europium yttrium gold telluride (EuYAuTe<sub>3</sub>) (space group Cmcm) / HSE06 / calculated E<sub>gap</sub>: 1.01 eV
barium chromium hafnium oxide (Ba<sub>2</sub>CrHfO<sub>6</sub>) (space group I4/mmm) / HSE06 / calculated E<sub>gap</sub>: 1.77 eV
CdSn<sub>2</sub>F<sub>6</sub>·6H<sub>2</sub>O (space group P-1) / r2SCAN+rVV10 / calculated E<sub>gap</sub>: 4.47 eV
calcium hafnium oxide (CaHfO<sub>3</sub>) (space group Imma) / HSE06 / calculated E<sub>gap</sub>: 5.66 eV
SiO<sub>2</sub> (space group Cmce) / HSE06 / calculated E<sub>gap</sub>: 7.18 eV [experimental value: SiO2 (quartz, P3121): band gap = 9.3 eV (single crystal, 298 K, indirect)]
RaPtTeO<sub>6</sub> (space group P312) / HSE06 / calculated E<sub>gap</sub>: 3.92 eV
scandium tungsten nitride (ScWN<sub>3</sub>) (space group R3c) / HSE06 / calculated E<sub>gap</sub>: 2.45 eV
Li2CoGeS4 (space group Pc) / HSE06 / calculated E<sub>gap</sub>: 3.07 eV
Sr-Ag-Au compound Sr<sub>6</sub>Ag<sub>2</sub>Au (space group P2<sub>1</sub>/c) / r2SCAN / calculated E<sub>gap</sub>: 0.00 eV
sodium neodymium samarium sulfide (Na<sub>2</sub>NdSmS<sub>4</sub>) (space group P2/m) / HSE06 (remark: 4f levels left out) / calculated E<sub>gap</sub>: 3.08 eV
Ca3PbTe4 (space group Pmmm) / HSE06 / calculated E<sub>gap</sub>: 2.14 eV
sodium manganese bromide (Na<sub>6</sub>MnBr<sub>8</sub>) (space group Fm-3m) / HSE06 / calculated E<sub>gap</sub>: 4.82 eV
calcium platinum aluminum germanide (Ca<sub>2</sub>Pt<sub>3</sub>Al<sub>4</sub>Ge) (space group P-4m2) / r2SCAN / calculated E<sub>gap</sub>: 0.00 eV
rubidium technetium hydride (Rb<sub>2</sub>TcH<sub>9</sub>) (space group P-62m) / HSE06 / calculated E<sub>gap</sub>: 6.04 eV
Ag-Au-Ga compound Ag<sub>3</sub>Au<sub>4</sub>Ga (space group Immm) / r2SCAN / calculated E<sub>gap</sub>: 0.00 eV
MgTiRh (space group P4/nmm) / r2SCAN / calculated E<sub>gap</sub>: 0.00 eV
CsLiCd3O4 (space group Cm) / r2SCAN / calculated E<sub>gap</sub>: 1.43 eV
Ce2PbCs2Se6 (space group C2/m) / HSE06 / calculated E<sub>gap</sub>: 1.64 eV
silver hafnium titanium sulfide (Ag<sub>2</sub>HfTi<sub>2</sub>S<sub>6</sub>) (space group P-31m) / HSE06 / calculated E<sub>gap</sub>: 0.73 eV
lithium manganese vanadium oxide (LiMnVO<sub>4</sub>) (space group Cmcm) / HSE06 / calculated E<sub>gap</sub>: 3.53 eV
Ba-In-Bi compound BaInBi<sub>2</sub> (space group P4/nmm) / r2SCAN+rVV10 / calculated E<sub>gap</sub>: 0.00 eV
NbCoRuZn (space group F-43m) / r2SCAN / calculated E<sub>gap</sub>: 0.00 eV
Tc$_{2}$ZnO$_{8}$ (space group P$\bar{3}$m1) / HSE06 / calculated E<sub>gap</sub>: 4.63 eV
Ni-Pd compound NiPd<sub>3</sub> (space group Pnnm) / HSE06 / calculated E<sub>gap</sub>: 0.00 eV
LiAcSbH (space group P3m1) / HSE06 / calculated E<sub>gap</sub>: 1.97 eV
strontium nickel arsenide (SrNi<sub>2</sub>As<sub>2</sub>) (space group P4/nmm) / HSE06 / calculated E<sub>gap</sub>: 0.00 eV [experimental value: SrNi2As2 (I4/mmm): band gap = 0 eV (a metal, no gap)]
strontium calcium tin sulfide (SrCaSn<sub>2</sub>S<sub>4</sub>) (space group P2/m) / r2SCAN+rVV10 / calculated E<sub>gap</sub>: 1.43 eV
Ba<sub>2</sub>SrPoO<sub>6</sub> (space group R-3) / HSE06 / calculated E<sub>gap</sub>: 3.48 eV
Cs<sub>2</sub>Cu(SeO<sub>4</sub>)<sub>2</sub>·4H<sub>2</sub>O (space group P2<sub>1</sub>/c) / HSE06 / calculated E<sub>gap</sub>: 4.68 eV
titanium cobalt arsenide (Ti<sub>3</sub>Co<sub>4</sub>As<sub>4</sub>) (space group Pm) / HSE06 / calculated E<sub>gap</sub>: 0.00 eV
tungsten telluride (WTe<sub>2</sub>) (space group P-6m2) / HSE06 / calculated E<sub>gap</sub>: 1.39 eV [experimental value: WTe2 (1T'): band gap = 0.06 eV (monolayer, film, epitaxial, approximate, spin-orbit gap, STS and ARPES)]
InNbSeS (space group P3m1) / r2SCAN / calculated E<sub>gap</sub>: 0.00 eV